Computed values

Formula & Space group & Case & Method & Remark & Result & lab value \\
\hline
2H-AlN & - & - & PBEsol & - & elastic constant C33 357.3 GPa; elastic constant C44 110.9 GPa; Poisson's ratio (Hill average) 0.253; Vickers hardness (empirical estimate) 18.02 GPa; longitudinal speed of sound in a polycrystal 10.54 km/s; transverse speed of sound in a polycrystal 6.061 km/s & C33 389 GPa (wurtzite, 298 K), C44 118 GPa (hexagonal, single crystal, 298 K), Poisson's ratio 0.25 (ceramic, hot-pressed), Knoop hardness 1230 kgf/mm² (hexagonal, load 1 kgf), longitudinal speed of sound 10.72 km/s (typical polycrystalline ceramic, density 3.23 g/cm3), transverse speed of sound 6333 m/s (wurtzite) \\
W2NbCN2 & P3m1 & - & PBEsol & - & elastic constant C33 777.9 GPa; elastic constant C44 194.8 GPa; Drude plasma energy (mean over directions) 4.345 eV; Drude plasma energy (in the basal plane) 4.606 eV; Drude plasma energy (along c) 3.768 eV; resistivity times mean free path, ρλ (mean over directions) 13.02 10⁻¹⁶ Ω m² & - \\
Ti2ZrC3 & I4/mmm & - & PBEsol & - & elastic constant C33 527.7 GPa; elastic constant C44 159.5 GPa; Poisson's ratio (Hill average) 0.213; longitudinal speed of sound in a polycrystal 9.241 km/s; transverse speed of sound in a polycrystal 5.583 km/s; elastic Debye temperature 827.4 K & - \\
CdZnTe2 & P-4m2 & - & PBEsol & - & elastic constant C33 61.92 GPa; elastic constant C44 23.82 GPa; Poisson's ratio (Hill average) 0.325; longitudinal speed of sound in a polycrystal 3.461 km/s; transverse speed of sound in a polycrystal 1.762 km/s; elastic Debye temperature 187.1 K & - \\
In2PSb & P3m1 & - & PBEsol & - & elastic constant C33 103.3 GPa; elastic constant C44 19.44 GPa; Poisson's ratio (Hill average) 0.304; Vickers hardness (empirical estimate) 3.489 GPa; longitudinal speed of sound in a polycrystal 3.924 km/s; transverse speed of sound in a polycrystal 2.084 km/s & - \\
chalcopyrite CuAlS2 & I-42d & - & PBEsol & - & elastic constant C33 123.2 GPa; elastic constant C44 49.58 GPa; Poisson's ratio (Hill average) 0.326; longitudinal speed of sound in a polycrystal 6.252 km/s; transverse speed of sound in a polycrystal 3.180 km/s; elastic Debye temperature 404.3 K & - \\
Nb2TiC3 & P-3m1 & - & PBEsol & - & elastic constant C33 534.9 GPa; elastic constant C44 233.3 GPa; Drude plasma energy (mean over directions) 6.171 eV; Drude plasma energy (in the basal plane) 6.099 eV; Drude plasma energy (along c) 6.310 eV; resistivity times mean free path, ρλ (mean over directions) 9.104 10⁻¹⁶ Ω m² & - \\
MgZnTe2 & P-4m2 & - & PBEsol & - & elastic constant C33 60.23 GPa; elastic constant C44 20.25 GPa; Poisson's ratio (Hill average) 0.335; longitudinal speed of sound in a polycrystal 3.716 km/s; transverse speed of sound in a polycrystal 1.853 km/s; elastic Debye temperature 198.0 K & - \\
Li5Zr2 & R-3m & - & r2SCAN & - & elastic constant C33 49.16 GPa; elastic constant C44 11.73 GPa; Poisson's ratio (Hill average) 0.275; longitudinal speed of sound in a polycrystal 4.038 km/s; transverse speed of sound in a polycrystal 2.252 km/s; elastic Debye temperature 274.7 K & - \\
scheelite-type BaMoO4 & I41/a & at 3 GPa & PBEsol & - & elastic constant C33 95.53 GPa; elastic constant C44 29.88 GPa; Poisson's ratio (Hill average) 0.345; longitudinal speed of sound in a polycrystal 4.640 km/s; transverse speed of sound in a polycrystal 2.256 km/s; elastic Debye temperature 301.7 K & BaMoO4 (I41/a) at ambient pressure: Debye temperature 295 K (calorimetric, relaxation calorimetry at very low temperatures) \\
W2MoN3 & P-6m2 & - & r2SCAN & - & elastic constant C33 640.0 GPa; elastic constant C44 87.97 GPa; Poisson's ratio (Hill average) 0.323; longitudinal speed of sound in a polycrystal 6.452 km/s; transverse speed of sound in a polycrystal 3.301 km/s; elastic Debye temperature 507.9 K & - \\
NbTi3N4 & P4/mmm & - & PBEsol & - & elastic constant C33 683.5 GPa; elastic constant C44 147.0 GPa; Poisson's ratio (Hill average) 0.250; longitudinal speed of sound in a polycrystal 9.392 km/s; transverse speed of sound in a polycrystal 5.421 km/s; elastic Debye temperature 842.1 K & - \\
AlBN2 & P3m1 & - & PBEsol & - & elastic constant C33 641.7 GPa; elastic constant C44 118.6 GPa; Poisson's ratio (Hill average) 0.264; Vickers hardness (empirical estimate) 21.36 GPa; longitudinal speed of sound in a polycrystal 11.52 km/s; transverse speed of sound in a polycrystal 6.523 km/s & - \\
wurtzite CdTe & P63mc & - & PBEsol & - & elastic constant C33 71.53 GPa; elastic constant C44 11.80 GPa; Poisson's ratio (Hill average) 0.352; longitudinal speed of sound in a polycrystal 3.219 km/s; transverse speed of sound in a polycrystal 1.540 km/s; elastic Debye temperature 158.8 K & CdTe (F-43m): Poisson's ratio 0.4, Debye temperature 160.8 K (from elastic constants, limit T to 0 K); CdTe (zincblende, F-43m): longitudinal speed of sound 3.4 km/s (300 K), transverse speed of sound 1.7 km/s (300 K) \\
MgGeN2 & P3m1 & - & LDA & - & elastic constant C33 286.7 GPa; elastic constant C44 53.88 GPa; Poisson's ratio (Hill average) 0.282; longitudinal speed of sound in a polycrystal 7.316 km/s; transverse speed of sound in a polycrystal 4.029 km/s; elastic Debye temperature 585.7 K & - \\
Hf2VN3 & P-3m1 & - & PBEsol & doubtful & elastic constant C33 468.4 GPa; elastic constant C44 216.6 GPa; Poisson's ratio (Hill average) 0.254; longitudinal speed of sound in a polycrystal 6.604 km/s; transverse speed of sound in a polycrystal 3.795 km/s; elastic Debye temperature 574.6 K & - \\
LaRu3B2 & P6/mmm & - & PBEsol & - & elastic constant C33 374.2 GPa; elastic constant C44 102.7 GPa; highest zone-centre vibration of the computed cell 694.1 cm⁻¹; Poisson's ratio (Hill average) 0.303; longitudinal speed of sound in a polycrystal 6.182 km/s; transverse speed of sound in a polycrystal 3.287 km/s & - \\
Pb2ZnSe2Te & I4/mmm & - & LDA & - & elastic constant C33 131.8 GPa; elastic constant C44 8.10 GPa; Poisson's ratio (Hill average) 0.325 & - \\
hexagonal HfB2 & - & at 10 gigapascals & LDA & - & elastic constant C33 555.4 GPa; elastic constant C44 319.5 GPa; Poisson's ratio (Hill average) 0.152; longitudinal speed of sound in a polycrystal 7.637 km/s; transverse speed of sound in a polycrystal 4.892 km/s; elastic Debye temperature 762.5 K & HfB2 (P6/mmm) at ambient pressure: Poisson's ratio 0.12 (298 K), Debye temperature 499 K (calorimetric, low temperature, acoustic modes only convention, low-temperature heat capacity) \\
KBrF4 & I4/mcm & - & PBEsol & - & elastic constant C33 37.00 GPa; elastic constant C44 10.73 GPa; Poisson's ratio (Hill average) 0.324; longitudinal speed of sound in a polycrystal 3.325 km/s; transverse speed of sound in a polycrystal 1.696 km/s; elastic Debye temperature 217.3 K & - \\
hexagonal La2O3 & P-3m1 & - & PBEsol & - & elastic constant C33 133.8 GPa; elastic constant C44 64.57 GPa; Poisson's ratio (Hill average) 0.342; longitudinal speed of sound in a polycrystal 5.193 km/s; transverse speed of sound in a polycrystal 2.547 km/s; elastic Debye temperature 337.9 K & Debye temperature 433 K \\
hexagonal H2CdO2 & - & +1% (0001) biaxial strain & PBE+D3(BJ) & - & elastic constant C33 53.61 GPa; elastic constant C44 18.02 GPa; energy relative to the unstrained cell 0.792 meV/atom; mean in-plane stress, positive in tension 1.414 GPa; Poisson's ratio (Hill average) 0.285 & - \\
2H-CuGaO2 & P63/mmc & - & PBEsol & - & elastic constant C33 504.7 GPa; elastic constant C44 30.47 GPa; Poisson's ratio (Hill average) 0.337; longitudinal speed of sound in a polycrystal 6.346 km/s; transverse speed of sound in a polycrystal 3.146 km/s; elastic Debye temperature 474.0 K & - \\
GaAlN2 & P4/mmm & -1.2% (001) biaxial strain & PBEsol & - & elastic constant C33 379.5 GPa; elastic constant C44 253.9 GPa; energy relative to the unstrained cell 3.660 meV/atom; mean in-plane stress, positive in tension -5.573 GPa; Poisson's ratio (Hill average) 0.203; longitudinal speed of sound in a polycrystal 9.392 km/s & - \\